Computed values

| formula | symmetry | method | atomic volume [A^3/atom] | expt. |
|---|---|---|---|---|
| PdNiGeSi | Pmn21 | PET-OMat-S (machine-learned potential) | 14 | - |
| Zr6ON | P312 | GGA-PBEsol | 18 | - |
| SnO2 | P6322 | GGA-PBEsol | 24 | SnO2 (P42/mnm): volume = 11.92 Å³/atom (diffraction) |
| Hf3Ir2PdZnIn2 | Amm2 | r²SCAN | 18 | - |